Computed values

Ca<sub>2</sub>Ti<sub>2</sub>MnO<sub>8</sub> (C2/m, monoclinic), (110) surface plane, thickness t = 10.4 Å / DFT (r2SCAN) / largest spin moment on one atom: 2.469 μB
FeCo (Pm-3m, cubic) / DFT (r2SCAN) / largest spin moment on one atom: 2.989 μB [experimental value: ordered moment 3.05 μB (ordered CsCl type, for Fe, approximate)]
TiCrS<sub>4</sub> (P2/m, monoclinic), two-dimensional structure, 1 layer thick / HSEsol / largest spin moment on one atom: 2.768 μB
KFeSe<sub>2</sub> (C2, monoclinic) / DFT-PBE / largest spin moment on one atom: 3.037 μB [experimental value: KFeSe2 (C2/c): ordered moment 3 μB (powder, for Fe, neutron diffraction)]
VF<sub>4</sub> (P2<sub>1</sub>/c, monoclinic), two-dimensional structure, 2 ML / r2SCAN+D3(BJ) / largest spin moment on one atom: 1.010 μB
Ba2H6CoO6 (P21/c) / DFT (r2SCAN) / largest spin moment on one atom: 2.527 μB
Bi2SSb2SeTe4, neutral Va_Te (site 2 of 4) in a sheet, supercell size: 20 atoms / RPBE+D3 / largest spin moment on one atom: 0.013 μB
MnBi2S2Te2 (R3m), sheet, 2 layers / rev-vdW-DF2 / largest spin moment on one atom: 4.194 μB